Computed values

compound  space group  case  functional  V/N [Å3/atom]  measured
Ag7Cu  Fm-3m  under biaxial strain of -1% in the (100) plane  EAM (force field)  16.3  -
Ti2W3Ni  C2  at 2 GPa  DFT-r2SCAN  15.2  -
B12Y  Fm-3m  -  DFT-PBEsol  8.0  volume 8.11 Å³/atom (diffraction)
GaMg2  P-62c  pressurized to 4 GPa  DFT-r2SCAN  18.5  GaMg2 (P-62c) at ambient pressure: volume 20.15 Å³/atom (diffraction)
In2O6PtSn  R3  -  HSE12  12.6  -
C4Cr4Mo2NbZr  I4mm  pressurized to 5 GPa  HISS  11.0  -
Al7NP6  R3m  -  DFT-r2SCAN  19.0  -
CV2  P-3m1  -  GFN1-xTB (tight binding)  10.9  CV2 (Pbcn): volume 10.99 Å³/atom (diffraction)